DFT results

[DFT-LDA] Mg2Zn2S3Te (space group P3m1, trigonal), at 4 GPa (remark: doubtful: the gap is so narrow that the bands may be crossed or inverted): calculated min. direct gap = 0.026 eV
[HISS+SOC] RbLaIn2I6 (space group R3, rhombohedral): calculated min. direct gap = 3.270 eV
[hybrid DFT (HSE06)] MgHg2Zn3S6 (space group P3m1, trigonal), at 0.5 GPa: calculated min. direct gap = 1.858 eV
[hybrid DFT (HSE06)] ScCuOS (space group R-3m, rhombohedral): calculated min. direct gap = 2.656 eV, hole effective mass (harmonic mean over directions) = 0.709 m₀
[GLLB-SC] Ba2ReH7 (space group Cm, monoclinic), +1.6% biaxial strain in the (001) plane, other dimensions held: calculated min. direct gap = 3.311 eV
[hybrid DFT (HSE06)] PZT 50/50 (space group Cm, monoclinic), -4.5% biaxial strain in the (010) plane, other dimensions held: calculated min. direct gap = 3.349 eV, energy difference ΔE with respect to the unstrained lattice = 55.83 meV per atom, mean in-plane stress σ_∥ (positive = tensile) = -16.30 GPa
[AM05] ordered Sc0.5Al0.5N (space group R3m, rhombohedral): calculated min. direct gap = 3.079 eV
[hybrid DFT (HSE06)] SrNiH6 (space group R-3m, rhombohedral): calculated min. direct gap = 3.571 eV
[CAM-B3LYP] MgZrIrAl (space group F-43m, cubic), on the lattice of MgZrIrIn: calculated min. direct gap = 4.171 eV
[hybrid DFT (HSE06)] In3P2As (space group P3m1): calculated min. direct gap = 1.016 eV
[TASK] Al3AsSb2 (space group Pmm2, orthorhombic), on the lattice of Ga3AsSb2: calculated min. direct gap = 1.599 eV
[hybrid DFT (HSE06)] Li2GeSe2Te (space group Imm2), +1.5% biaxial strain in the (001) plane: calculated min. direct gap = 1.922 eV
[B1WC] 3R-MoSe2 (space group R3m): calculated min. direct gap = 2.268 eV [observed: MoSe2 (P63/mmc): smallest direct gap = 1.54 eV (spectroscopic ellipsometry)]
[hybrid DFT (HSE06)] CaBeSi (space group F-43m): calculated min. direct gap = 1.976 eV
[DFT (PBEsol)] Ga4AlPAs4 (space group R3m, rhombohedral): calculated min. direct gap = 0.696 eV
[MVS] Rb2LiGaF6 (space group Fm-3m, cubic): calculated min. direct gap = 8.000 eV